Q: What does PBE give for hexagonal Fe4 Mn1 V1 (space group P-6m2, hexagonal) (remark: doubtful)?
A: The heat of formation is 0.02 eV per atom.

Task: estimate the PBEsol result for a 2D slab of Bi1 F2 N2 Sb1.
Answer: calculated minimum direct band gap 2.076 eV

Task: estimate the LDA result for hexagonal Hf5 Sc1 (space group P-62m, hexagonal).
Answer: N(E) within ~0.2 eV of E_F 0.703 states/eV per atom

Q: What does SevenNet-0 (machine-learned potential) give for double perovskite Ba2CaMoO6?
A: The mean atomic volume is 15.4 Å^3/atom.
Experiment gives it a volume of 14.71 Å³/atom (diffraction).

Q: What does GLLB-SC give for rhombohedral As2 S1 Te2 (space group R3m, rhombohedral)?
A: The direction-averaged hole mass m_h (harmonic mean) is 0.050 mₑ.

Task: estimate the SevenNet-l3i5 (machine-learned potential) result for monoclinic Co2 Fe1 Pt1 (space group P2/m, monoclinic).
Answer: lowest Γ-point phonon frequency excluding acoustic modes (imaginary reported as negative) -31.15 cm-1

Task: estimate the PBEsol result for tetragonal Cd1 Mg2 Se4 Sn1 (space group P4/mmm, tetragonal).
Answer: ρ_calc 5.482 g/cm^3, average nearest-neighbor distance 2.766 Å, lattice constant a 4.004 Å, cell length c 11.25 Å and average nearest-neighbor distance at the 6-coordinate Se site 2.825 Å

Task: estimate the PBE result for orthorhombic Ga1 N3 Sc2 (space group Immm, orthorhombic) (+1.2% [100] uniaxial strain).
Answer: calculated energy gap 0.86 eV

Task: estimate the LDA result for orthorhombic C3 Hf1 Ta2 (space group Immm, orthorhombic) (-0.5% (001) biaxial strain).
Answer: maximum first-shell bond length around tantalum 2.220 Å and lattice strain Δd/d_0 of the (001) planes 0.281 %

Task: estimate the PBE result for Heusler LiPd2Ge.
Answer: N(E) within ~0.2 eV of E_F 0.463 states/eV per atom and ⟨v_F⟩ 6.945 10⁵ m/s

Q: What does r2SCAN give for a 2D slab of O1 Pb1 (ε_biax = +1% in plane)?
A: The ionization potential is 4.78 eV.

Q: What does PET-OMat-S (machine-learned potential) give for hcp La (+2% (0001) biaxial strain)?
A: The total energy per atom referenced to zero strain is 3.075 meV atom⁻¹ and the direction-averaged in-plane stress σ_ip (positive for tension) is 0.614 GPa.

Q: What does r2SCAN give for hexagonal Ge1 O4 Ti1 (space group P63mc, hexagonal)?
A: The heat of formation is -2.49 eV per atom.

Q: What does HSE06@PBE give for BiSeI (space group Pnma)?
A: The calculated energy gap is 2.18 eV.
Experiment gives BiSeI (Pnma) a band gap of 1.31 eV (single crystal, optical measurement).

Task: estimate the PBEsol result for orthorhombic Ge1 Pt3 Si1 (space group Cmcm, orthorhombic) (-3% (001) biaxial strain) (remark: doubtful).
Answer: N(E) within ~0.2 eV of E_F 0.313 states/eV per atom

Task: estimate the r2SCAN result for a 2D slab of S2 Se4 Sn3 (uniaxial ΔL/L_0 = +2% along the in-plane direction orthogonal to a shortest lattice vector).
Answer: conduction band minimum below the vacuum level 5.36 eV